| Formula | Space group | System | measured | Theory | Remark | Result |
|---|---|---|---|---|---|---|
| Ge2InSbTe5 | R3m, No. 160 | keeping the Ge2BiSbTe5 lattice | - | rev-vdW-DF2 | doubtful | N(E) within ~0.2 eV of EF 0.287 states/eV per atom |
| SZn | P63mc, No. 186 | biaxial ε∥ = +0.8%, (0001) plane | unstrained SZn (F-43m): electron mass = 0.2 m_e (infrared cyclotron resonance in pulsed fields) | PBEsol | - | me* 0.17 m_e |
| CaLiNbO6Pb | F-43m, No. 216 | - | - | PBEsol | without LO-TO splitting | maximum zone-center phonon frequency (no LO-TO splitting) 869 cm⁻¹ |
| tetragonal Si2W | - | - | formation enthalpy = -22.2 kcal/mol (298 K, listed as formation energy) | PET-OMat-S (machine-learned potential) | - | heat of formation -0.33 eV atom⁻¹ |
| ordered WSe0.25S1.75 | Cm, No. 8 | biaxial ε∥ = -1.2%, (100) plane | - | GFN1-xTB (tight binding) | doubtful | me* 0.71 m_e |
| GaMn3N | P4/mmm, No. 123 | (001) plane strained biaxially by +3%, remaining dimensions unchanged | - | MACE-MPA-0 (machine-learned potential) | not the ground state | elastic strain energy 17.58 meV atom⁻¹; average in-plane normal stress (+ tensile, − compressive) 7.970 GPa |
| CsCl-type RhTi | - | - | RhTi (P4/mmm): volume = 14.60 Å³/atom (diffraction) | PBE | - | V/N 15.0 Å³/atom |
| Li2MgPb | P63/mmc, No. 194 | - | Li2MgPb (Fm-3m): volume = 19.49 Å³/atom (diffraction) | PBE | - | V/N 22.8 Å³/atom |
| Sn4S5Se3 | Cm | - | - | PBE+D3(BJ) | - | heat of formation -0.46 eV atom⁻¹ |
| WMoS4 | - | sheet, +1.5% uniaxial strain in its plane, at right angles to a shortest lattice vector, other dimensions held | - | HSE06 | - | computed Eg (direct) 2.117 eV |
| kyanite (Al2O5Si) | - | under uniaxial strain of -3% in the [001] direction | unstrained Al2O5Si (P-1): volume = 9.17 Å³/atom (298 K, diffraction) | rigid-ion Morse (force field) | - | V/N 9.0 Å³/atom |
| MoTe2 | - | isolated sheet | - | PBEsol | - | electron affinity χ 3.74 eV |
| B2 TiCo | Pm-3m | - | - | PBE | - | magnetic moment per atom 0.44 μB/atom |
| SSeV | P3m1, No. 156 | - | - | AM05 | - | average band velocity magnitude at EF 2.983 10⁵ m/s |
| 6H-Ba3Cr2O9W | P63/mmc, No. 194 | - | a = 5.75, c = 14.3 Å (hexagonal BaTiO3 type) | PBE+U | - | lattice parameter a 5.783 Å; lattice constant c 14.25 Å |
| PSbScTa | P-6m2, No. 187 | - | - | PBE | - | N(E) within ~0.2 eV of EF 0.393 states/eV per atom |
| O9RuSr3TiZr | P3m1, No. 156 | uniaxial [0001] strain of -2.4%, laterally clamped | - | PBEsol | - | magnetic moment per atom 0.13 μB/atom |
| AsGa3Sb2 | Imm2, No. 44 | - | - | PET-MAD-S 1.6 (machine-learned potential) | - | bulk modulus K 53 GPa |
| ClCsO3 | Pmn21, No. 31 | biaxial ε∥ = +4.5%, (100) plane | - | LDA | - | me* 1.36 m_e |
| ScInS3 | P3m1 | - | - | PBE+D3(BJ) | - | V/N 23.9 Å³/atom |
| AlMo2 | Fm-3m, No. 225 | - | - | LDA | - | V/N 16.9 Å³/atom |
| InN6Sc5 | C2/m, No. 12 | - | - | PET-OMat-S (machine-learned potential) | - | V/N 11.8 Å³/atom |
| AlB4N5 | R3m, No. 160 | - | - | GFN1-xTB (tight binding) | - | softest optical mode frequency at q = 0 (negative if unstable) 162.8 cm⁻¹ |
| Hg3Zn3S5Se | P3m1 | - | - | PET-OMat-S (machine-learned potential) | - | heat of formation -0.43 eV atom⁻¹ |
| GaIn2P3 | Imm2, No. 44 | under uniaxial strain of -0.75% in the [100] direction | - | GLLB-SC | - | harmonic mean of the directional hole effective masses 0.219 m_e |
| SiTi | I-4m2, No. 119 | - | SiTi (Pnma): formation enthalpy = -145 kJ/mol (direct reaction calorimetry) | PBEsol | - | heat of formation -0.35 eV atom⁻¹ |
| N3TaW2 | P-62c, No. 190 | biaxial ε∥ = -1.2%, (0001) plane | - | PBE | - | N(E) within ~0.4 eV of EF 0.444 states/eV per atom; elastic strain energy 7.309 meV atom⁻¹; average in-plane normal stress (+ tensile, − compressive) -9.316 GPa |
| trigonal K3NaO8Se2 | - | under uniaxial strain of -3% in the [1-100] direction | - | r2SCAN | doubtful | harmonic mean of the directional hole effective masses 3.056 m_e |
| rock-salt NZr | Fm-3m, No. 225 | - | bulk modulus = 249 GPa (cubic rocksalt) | PBE | - | bulk modulus K 250 GPa |
| MoReTe4 | P-6m2, No. 187 | under 4 GPa | - | rVV10 | - | volume strain εV -8.220 % |
| 6H-SiC | P63mc | started as P63mc (form 1) | density = 3.22 g/cm³ (6H, ceramic, commercial pressure-densified, proprietary additives), a = 3.08 Å (wurtzite, 6-layer polytype, listed c/a implies six-layer (6H) cell) | PBEsol | - | theoretical density 3.221 g/cc; nearest-neighbor distance averaged over all atoms 1.885 Å; lattice parameter a 3.079 Å; lattice constant c 15.11 Å; shortest interatomic distance involving Si 1.884 Å |
| GaInO3 | R3c, No. 161 | biaxial ε∥ = +0.8%, (0001) plane | unstrained GaInO3 (β-Ga2O3 type, C2/m): band gap = 3.3 eV (approximate) | PBE | - | computed Eg (direct) 1.770 eV |